Computed values

- TaFePb2O6 (space group I4/m): LDA+U+SOC (remark: not the ground state) maximum atom-resolved spin moment 4.267 Bohr magnetons, maximum absolute local orbital moment 0.018 Bohr magnetons [observed: TaFePb2O6 (alloy, R3m): ordered moment = 3.08 μB (for Fe, 10 K, neutron powder diffraction)]
- TiSi (space group Cmmm), (100) surface, 5.4 Å film: DFT (PBEsol) workfunction 3.97 eV
- Ti3ZrHf2N6 (space group Cm), Bi substitutional on Ti (site 3 of 3), 11.1% Bi doping: r²SCAN+rVV10 density of states N(E) averaged over approximately E_F ± 0.4 eV 0.346 states/eV per atom
- Mg3La4Y (space group P4/mmm): vdW-DF-cx theoretical E_g 0.00 eV
- Ni3PtCo4 (space group Pmma): r2SCAN meta-GGA density of states N(E) averaged over approximately E_F ± 0.4 eV 0.812 states/eV per atom, degree of spin polarisation around E_F -67.65 %, maximum atom-resolved spin moment 2.059 Bohr magnetons
- Pb7S2Se2Te3 (space group C2/m): r²SCANh theoretical maximum gap around the Fermi energy 1.132 eV, theoretical highest occupied to lowest unoccupied eigenvalue gap 1.132 eV
- CuPd3 (space group P63/mmc): MACE-MPA-0 (machine-learned potential) ΔE_f -0.04 eV per atom
- NiCN2 (space group Cmcm), neutral C-on-N antisite, 32-atom cell: HSE06 hybrid DFT theoretical maximum gap around the Fermi energy 1.744 eV, theoretical highest occupied to lowest unoccupied eigenvalue gap 0.000 eV, maximum atom-resolved spin moment 1.566 Bohr magnetons
- Ga2BaB2O7 (space group Cmcm), neutral B vacancy defect, 24 atoms/cell: r²SCAN+D3(BJ) (remark: doubtful: the run may have ended in a false, metastable or unconverged electronic or spin state) maximum atom-resolved spin moment 0.859 Bohr magnetons
- ScSrAs (space group P4/nmm): r2SCAN meta-GGA unit cell dimension a 4.277 Å, c-axis lattice parameter 9.761 Å
- Ge6S3SeTe2 (space group P1), As substitutional on Te (site 1 of 2), 1/4 substitution: r2SCAN meta-GGA (remark: doubtful: it includes the strain energy of another functional's geometry) ΔE_sub 0.43 eV
- ZnCa3 (space group Pnma), (010) surface plane, film 9.9 angstroms in thickness: r²SCAN+rVV10 workfunction 2.70 eV